Computed values

| Compound | Space group | System | Functional | Result | experiment |
|---|---|---|---|---|---|
| delafossite LaCuO2 | R-3m | +1.6% biaxial strain in the (10-10) plane | r2SCAN | mean atomic volume 18.4 Å^3/atom | unstrained LaCuO2 (R-3m): volume 18.10 Å³/atom (diffraction) |
| IrNiSi (iridium nickel silicide) | P4/nmm | - | PBEsol+DMFT | max. long-lived d moment (PM state) 0.084 μB; max. instantaneous d moment 0.985 μB; m*/m_band 1.149 | - |
| Gd2CN2O2 | P-3m1 | under biaxial strain of +1.5% in the (0001) plane | PET-OMat-S (machine-learned potential) | mean atomic volume 15.1 Å^3/atom | - |
| InB3N2P2 | - | free-standing 2D crystal | N12-SX | calculated Eg 1.83 eV | - |
| Ge3Si3N8 | R3 | -3% uniaxial strain along [0001] | r2SCAN | CBM effective mass 0.39 m_0 | - |
| In3Ga4SbAs6 | Cm | - | r2SCAN | E_f -0.37 eV atom⁻¹ | - |
| SrTiH4 (strontium titanium hydride) | R-3m | pressurized to 2 GPa | PBEsol | mean atomic volume 10.1 Å^3/atom | - |
| Fe5Ni6Ge | Immm | - | r2SCAN | DOS within ~0.4 eV of EF 0.604 states/eV per atom; spin polarization P close to the Fermi level -48.11 %; largest local magnetic moment (spin contribution) 2.984 μB | - |
| Sr2Zn3Al5 | P-4m2 | -3% biaxial strain in the (110) plane | HSE06 | calculated Eg 0.00 eV | - |
| CoMn | Pnma | - | MACE-MPA-0 (machine-learned potential) | GH 84.51 GPa; Hill Young's modulus EH 209.2 GPa; polycrystalline Poisson's ratio ν (Hill average) 0.238; longitudinal wave velocity of the polycrystalline aggregate 5.247 km/s; transverse sound velocity vt of the polycrystalline aggregate 3.077 km/s; Debye temperature ΘD from the average sound velocity 462.5 K | - |
| AgHf2N3 | P-3m1 | - | LDA | E_f -1.32 eV atom⁻¹ | - |
| Ag2SiTe3 | Cm | sheared by +2.25% between the [100] and [010] axes | HSE06 | calculated Eg 0.00 eV | - |